Calculated properties

compound  space group  system  experiment  method  remark  result
MgV2O2F8  C2/m  at p = 1 GPa  -  HSE06  -  calculated Eg 5.20 eV
CsKIn2F6  R3  biaxial ε∥ = +2.4%, (10-10) plane  -  PBEsol  doubtful  electron effective mass 0.64 m₀
CoCN2  P6_3/mmc  -  -  PET-OMat-S (machine-learned potential)  -  bulk modulus B0 156 GPa
Pb3Ge2Sn  I-4m2  biaxial ε∥ = -1.5%, (001) plane  -  HSE06  -  calculated Eg 0.00 eV
CoTiCl6  R-3  lattice fixed to that of MnTiCl6  -  SCAN  -  maximum spin magnetic moment on a single atom 2.570 μB
RuNi6Cu  P4/mmm  -  -  r²SCAN  -  magnetization M 0.74 μ_B/atom
Ti6InBi  Pm-3  -  -  v2-sregTM  -  N(E) within ~0.2 eV of EF 1.638 states/eV per atom
Mg7Tl  P-6m2  -  -  PBEsol  -  C33 58.56 GPa; C44 17.95 GPa; Poisson's ratio (Hill) 0.312; aggregate compressional wave velocity VP 4.183 km/s; polycrystalline transverse sound velocity 2.186 km/s; θD from the mean sound velocity 257.6 K
La4RhAg2In  R-3m  biaxial ε∥ = +3%, (0001) plane  -  r²SCAN  -  unit-cell edge length a 5.551 Å; c-axis lattice parameter 25.28 Å; ρ_calc 7.306 g/cm^3; mean nearest-neighbour distance 3.082 Å; shortest Ag–neighbor distance in the first coordination shell 3.193 Å; longest Ag–neighbour distance in the first coordination sphere 4.036 Å
TiNb3C3  R3m  -  -  RPA@r2SCAN  -  enthalpy of formation -0.65 eV/atom
Mg2Cd5Te7  R3m  -  -  HSE06  -  cell volume per atom 34.8 A^3/atom
C6H6F8O6  C2/c  -  volume = 11.06 Å³/atom (293 K, diffraction)  PET-OMat-S+D3(BJ) (machine-learned potential)  -  cell volume per atom 10.7 A^3/atom
SnSi5  R32  -  -  r²SCAN  -  polycrystalline transverse sound velocity 4.215 km/s; θD from the mean sound velocity 494.9 K
In5N2PAs2  R3m  -  -  PET-MAD-S 1.6 (machine-learned potential)  -  lowest optical-branch frequency at the BZ center (negative for an imaginary mode) 32.43 cm-1
LaYMnRh2  Pmmm  -  -  r²SCAN  -  cell volume per atom 21.4 A^3/atom
Cd3Zn2S5  I-4m2  -  -  HSE06  -  calculated Eg 2.52 eV
CuAlF6  P-3  biaxial ε∥ = -2.4%, (0001) plane  -  B1WC  doubtful  magnetization M 0.08 μ_B/atom
NbNiGe  Pnma  +1% biaxial strain in the (001) plane  -  PBEsol  -  cell volume per atom 14.1 A^3/atom
WV2C  Cmcm  +1% uniaxial deformation along [100]  -  BLYP  -  N(E) within ~0.2 eV of EF 0.498 states/eV per atom
Cs3KRb2O6  Imm2  biaxial ε∥ = +2.4%, (001) plane  -  PBEsol  -  directionally averaged hole effective mass (harmonic mean) 2.151 m₀; E_strain 3.759 meV atom⁻¹; average in-plane stress (tensile positive) 1.200 GPa
LaY5Bi6  C2/m  -1.6% uniaxial deformation along [100]  -  r²SCAN  -  unit-cell edge length a 7.687 Å; cell parameter along the b axis 13.58 Å; c-axis lattice parameter 7.860 Å; ρ_calc 7.885 g/cm^3; mean nearest-neighbour distance 3.151 Å; shortest Y–neighbor distance in the first coordination shell 3.115 Å
Ga7PAs4Sb2  R3m  -  -  PET-MAD-S 1.6 (machine-learned potential)  -  C44 34.21 GPa; Poisson's ratio (Hill) 0.240; empirically estimated Vickers hardness 5.720 GPa; aggregate compressional wave velocity VP 4.607 km/s; polycrystalline transverse sound velocity 2.693 km/s; θD from the mean sound velocity 307.7 K
AgCuAl2S4  I-42m  biaxial ε∥ = +1%, (001) plane  -  r²SCAN  -  cell volume per atom 19.8 A^3/atom
ScCu2GeP  I4mm  lattice fixed to that of YCu2GeP  -  HSE06  -  calculated Eg 0.00 eV